Calculated properties

r²SCAN gives Nb2Co3Cu in R-3m a lattice constant a of 4.794 Å, a lattice constant c of 11.46 Å, a density of 9.311 g/cm³ and a mean distance to the nearest neighbour of 2.488 Å.
r²SCAN predicts that SrLaVO4 in Cmmm has a lattice constant a of 5.463 Å, a lattice constant b of 12.57 Å, a lattice constant c of 5.506 Å, a density of 5.998 g/cm³, a mean distance to the nearest neighbour of 2.113 Å and a shortest distance from V to another atom of 1.926 Å.
r²SCAN predicts that In₄Te₃ in Pnnm (biaxially strained by -1.5% in the (100) plane) has a lattice constant a of 13.08 Å, a lattice constant b of 15.76 Å, a lattice constant c of 4.404 Å, a density of 6.159 g/cm³, a mean distance to the nearest neighbour of 2.883 Å and a shortest distance from In to its first shell of neighbours of 2.789 Å. Experiment gives In4Te3 (Pnnm) a = 12.749 Å (single crystal, single-crystal X-ray diffraction, on the paper's own axes).
r²SCAN gives ordered MgGeP₁.₅As₀.₅ in Pm (under uniaxial strain of -1% in the [001] direction) a lattice constant a of 6.842 Å, a lattice constant b of 8.155 Å, a lattice constant c of 6.819 Å, a density of 3.292 g/cm³, a mean distance to the nearest neighbour of 2.368 Å and a shortest distance from Ge to its first shell of neighbours of 2.223 Å.
r²SCAN predicts that In₅GaSb₆ in C222 has a lattice constant a of 6.487 Å, a lattice constant b of 19.45 Å, a lattice constant c of 6.490 Å, a density of 5.576 g/cm³, a mean distance to the nearest neighbour of 2.771 Å and a shortest distance from Sb to its first shell of neighbours of 2.688 Å.
r²SCAN predicts that Ti₂TaAl₃ in Cmmm (under uniaxial strain of -2.4% in the [100] direction) has a lattice constant a of 3.891 Å, a lattice constant b of 12.06 Å, a lattice constant c of 4.104 Å, a density of 6.164 g/cm³, a mean distance to the nearest neighbour of 2.792 Å and a shortest distance from Ta to its first shell of neighbours of 2.793 Å.
r²SCAN predicts that CaYPd4Si2P2 in P4mm has a lattice constant a of 4.104 Å, a lattice constant c of 9.976 Å, a density of 6.648 g/cm³, a mean distance to the nearest neighbour of 2.484 Å, a shortest distance from Ca to its first shell of neighbours of 3.079 Å and a longest distance from Ca to its first shell of neighbours of 3.257 Å.
r²SCAN predicts that Sr₃MgFe₂O₉ in P3̄m1 (biaxially strained by -4.5% in the (0001) plane) has a lattice constant a of 5.173 Å, a lattice constant c of 6.863 Å, a density of 5.667 g/cm³, a mean distance to the nearest neighbour of 1.973 Å, a shortest distance from Fe to its first shell of neighbours of 1.771 Å and a longest distance from Fe to its first shell of neighbours of 1.897 Å.
r²SCAN predicts that Nb8Fe in Fmmm (at 2 GPa) has a lattice constant a of 4.555 Å, a lattice constant b of 9.756 Å, a lattice constant c of 13.70 Å, a density of 8.719 g/cm³, a mean distance to the nearest neighbour of 2.732 Å and a shortest distance from Fe to its first shell of neighbours of 2.734 Å.
r²SCAN predicts that Ga₃Al₂AsNP₃ in C222₁ (biaxially strained by +1.5% in the (001) plane) has a lattice constant a of 5.393 Å, a lattice constant b of 26.49 Å, a lattice constant c of 5.237 Å, a density of 3.950 g/cm³, a mean distance to the nearest neighbour of 2.181 Å and a shortest distance from As to its first shell of neighbours of 2.454 Å.
HSE06+D3 gives C₆H₄BBrO₂ in C2/c a lattice constant a of 10.69 Å, a lattice constant b of 10.10 Å, a lattice constant c of 7.296 Å, a density of 1.933 g/cm³, a mean distance to the nearest neighbour of 1.244 Å and a β of the conventional cell of 119.8 °. Measurements on it find a = 10.725, b = 10.068, c = 7.208 Å (120 K, X-ray diffraction, on the paper's own axes).
GGA-PBEsol predicts that Cr2Al in P-3m1 (spins up-up-down) has a lattice constant a of 4.058 Å, a lattice constant c of 2.525 Å, a density of 6.040 g/cm³ and a mean distance to the nearest neighbour of 2.450 Å. Experimentally, Cr2Al (I4/mmm) has a density of 5.633 g/cm³ (X-ray).